crystal  space group  system  method  remark  result  measured
Ge4As2S  R-3m  start: HSE06  G₀W₀@HSE06 with spin-orbit coupling  -  G₀W₀ margin of the topological class 0.20 eV; E_inv (G0W0, negative for inverted bands) -0.97 eV; persistent inversion energy in the single-shot GW approximation -0.20 eV  -
RaAu2S2  I41/amd  -  r²SCAN  -  volumetric mass density 7.92 g/cc; energy relative to the most stable decomposition products -80 meV/atom; E_coh 3.90 eV atom⁻¹  -
IrWSe5  P-3, No. 147  -  r2SCAN+rVV10  -  net magnetization 0.0 μ_B/atom  -
Li2IrSe6  P21/c  no spin  r²SCAN  -  volumetric mass density 6.17 g/cc; E_coh 3.43 eV atom⁻¹; DOS at EF 0.334 per eV per atom  -
NaCdP  P63/mmc, No. 194  -  r²SCAN  -  compression modulus 37 GPa  -
MgPo  Fm-3m, No. 225  -  r²SCAN  -  volumetric mass density 6.71 g/cc; energy relative to the most stable decomposition products 72 meV/atom; E_coh 2.64 eV atom⁻¹  MgPo (NiAs type, P63/mmc): density = 6.7 g/cm³ (calculated from lattice parameters)
ZrTa3Mn4  Im-3m, No. 229  double counting: fixed, bands: r2scan, kelvin: 600  r2SCAN+DMFT at 600 K with a fixed double counting  -  percentage of magnetic-ion-derived states at the poorer edge of the DMFT gap Eg, reported as 0 if Eg is zero or set by a wide band 0.00 %  -
Bi2Cd2Mn3In2Ga2Te8  Pmm2, No. 25  -  r2SCAN+rVV10  -  compression modulus 35 GPa  -
TiMnGe  P-62m, No. 189  j: 0.73, double counting: fixed, kelvin: 600  PBEsol+DMFT at 600 K with J = 0.73 eV and a fixed double counting  -  percentage of magnetic-ion-derived states at the poorer edge of the DMFT gap Eg, reported as 0 if Eg is zero or set by a wide band 0.00 %  -
HfTaMoSe6  P-1, No. 2  -  r2SCAN+rVV10  without spin-orbit coupling  calculated band gap 0.1 eV  -
BaNiFe10TcO19  P63mc  -  HSE06  -  calculated band gap 2.3 eV  -
PNTe  P-1  -  r2SCAN+rVV10  -  volume 22 Å³/atom  -
VO2  I-4  -  r2SCAN+U  -  volumetric mass density 2.01 g/cc; energy relative to the most stable decomposition products 128 meV/atom  VO2 (P21/c): density = 4.65 g/cm³
SnNbSe4  P3m1, No. 156  -  r2SCAN+rVV10  -  volumetric mass density 5.96 g/cc; energy relative to the most stable decomposition products 60 meV/atom; E_coh 4.17 eV atom⁻¹; DOS at EF 0.23 per eV per atom  -
AlNbO3  P2/c, No. 13  -  r²SCAN  -  net magnetization 0.0 μ_B/atom  -
VFeAl  Imma, No. 74  -  r²SCAN  -  volume 14 Å³/atom  -
LuScVFe3  P63mc, No. 186  -  r²SCAN  -  volumetric mass density 7.64 g/cc; energy relative to the most stable decomposition products 31 meV/atom; E_coh 4.59 eV atom⁻¹; DOS at EF 0.68 per eV per atom  -
TiMnH(001) surface  P4/nmm, No. 129  -  r²SCAN  -  specific surface energy 1.6 J/m²  -
LaPtSb  P63/mmc  type: half-Heusler  the RPA on a second structure type (on r2SCAN's orbitals)  -  relative total energy of the half-Heusler polymorph in the random-phase approximation 35 meV/atom; absolute value of the energy difference ΔE with respect to the half-Heusler (C1_b) polymorph in the random-phase approximation 35 meV/atom  -
Mo19O49  P1, No. 1  -  r2SCAN+U  the magnetic order is undecided  max. atomic moment 1.62 Bohr magnetons; saturation magnetisation μ_0M_s 0.04 T; energy by which FM order is favored over the best competing order -14 meV per magnetic atom  -
CoF2  Pa-3  -  r2SCAN+U  -  formation energy -2.3 eV atom⁻¹  CoF2 (P42/mnm): formation enthalpy = -692 kJ/mol, or -2.391 eV/atom (single crystal, 298 K)
Co4Ni8Zn3Ga  P4/mmm, No. 123  -  r²SCAN  -  formation energy -0.1 eV atom⁻¹  -
orthorhombic LaFeO3  -  -  r²SCAN  -  compression modulus 175 GPa  bulk modulus = 172 GPa (high-pressure diffraction)
Zn2Co3IrS8(100) surface  P4332, No. 212  spin polarisation off  r²SCAN  -  specific surface energy 1.0 J/m²  -